Simulation summary

## rhombohedral LaInNi2O6 [No. 146]
r²SCAN results
magnetic moment: 0.20 μB per atom

## La2AlRuO6 [R-3]
PBEsol results
magnetic moment: 0.09 μB per atom

## tetragonal Sr2RuSnO6 [No. 87], +1.6% axial strain along [001] at fixed cross-section
PBEsol results
magnetic moment: 0.20 μB per atom

## orthorhombic Fe3Co3Pt2 [No. 47], [100] axis strained uniaxially by +0.75%
rSCAN results
magnetic moment: 1.88 μB per atom

## InVTe4 [P2/m], +2.25% biaxial strain in the (001) plane, other dimensions held
PBE+D3(BJ) results
magnetic moment: 0.15 μB per atom

## monoclinic Co2PdPt [No. 11]
PBEsol results
magnetic moment: 1.08 μB per atom

## cubic GdMn2 [No. 216]
PBEsol results
remark: not the ground state
magnetic moment: 0.77 μB per atom
measured: GdMn2 (Fd-3m): saturation moment per atom = 0.933 μB (0 K)

## cubic RuIr [No. 221]
LDA results
magnetic moment: 0.14 μB per atom

## hexagonal ScMn4AlO7 [No. 194]
r²SCAN results
magnetic moment: 0.00 μB per atom

## hexagonal YCo4B [No. 191]
LDA results
magnetic moment: 0.50 μB per atom
measured: saturation moment per atom = 0.47 μB (4.2 K, magnetization isotherms up to 9 T)

## tetragonal MnFePt6 [No. 123]
PBEsol results
magnetic moment: 1.10 μB per atom

## VSe2, ultrathin sheet, +2.4% equibiaxial in-plane strain
PBEsol results
remark: not the ground state; doubtful
magnetic moment: 0.18 μB per atom

## full-Heusler MnNi2Ge, P = 5 GPa
PBE results
magnetic moment: 0.96 μB per atom

## orthorhombic KLiFeO2 [No. 66]
PBE+U results
magnetic moment: 0.00 μB per atom

## monoclinic Fe3CoB4 [No. 6], [001] axis strained uniaxially by +1%
PBEsol results
magnetic moment: 0.42 μB per atom

## cubic Ni4N [No. 221]
LDA (VWN) results
magnetic moment: 0.24 μB per atom

## rhombohedral FePO3 [No. 160]
PBEsol results
magnetic moment: 0.00 μB per atom

## tetragonal La2CoTiO6 [No. 123]
PBE results
magnetic moment: 0.06 μB per atom

## rhombohedral LiFe6SnGe3 [No. 160], (0001) biaxial strain, ε = -2.4%
PBEsol results
remark: doubtful
magnetic moment: 0.86 μB per atom

## cubic MnGa4 [No. 229], (001) biaxial strain, ε = +3.6%
LDA (VWN) results
magnetic moment: 0.00 μB per atom

## TiBr3, sheet, +0.75% uniaxial strain along a shortest lattice vector
PBEsol results
magnetic moment: 0.25 μB per atom

## Pd3Ni3Mn2N2 [P4mm], -1.6% uniaxial strain along [001]
PBE results
magnetic moment: 1.01 μB per atom

## orthorhombic VWO5 [No. 31], AFM stacking of FM (001) layers
PBE results
magnetic moment: 0.00 μB per atom

## FeOCl, ultrathin sheet
PBE results
remark: not the ground state
magnetic moment: 1.33 μB per atom

## Cr2IBr5, ultrathin sheet, +2% equibiaxial in-plane strain
PBE results
magnetic moment: 0.75 μB per atom

## cubic Co2FeIn [No. 225], lattice parameters set to Co2FeAl values
WC results
magnetic moment: 1.24 μB per atom

## trigonal CdCu5O6 [No. 156]
PBE results
magnetic moment: 0.16 μB per atom

## MoCrTe4 [P-6m2], +0.75% shear strain between [11-20] and [1-100]
vdW-DF-cx results
magnetic moment: 0.34 μB per atom

## rutile FeF2, [100] axis strained uniaxially by -1%
PBE results
magnetic moment: 0.00 μB per atom
measured: FeF2 (amorphous): saturation moment per atom = 1.3 μB (film, approximate; saturated at high field, below 21 K, magnetization)

## orthorhombic SrCaV2O6 [No. 63]
PBE+U results
magnetic moment: 0.00 μB per atom

## TaFe2 [Fd-3m], on the lattice of ZrFe2
revPBE results
magnetic moment: 1.13 μB per atom

## Mn2CoSn [F-43m]
r2SCAN+rVV10 results
magnetic moment: 2.24 μB per atom
measured: saturation moment per atom = 0.745 μB (polycrystal, 5 K, SQUID)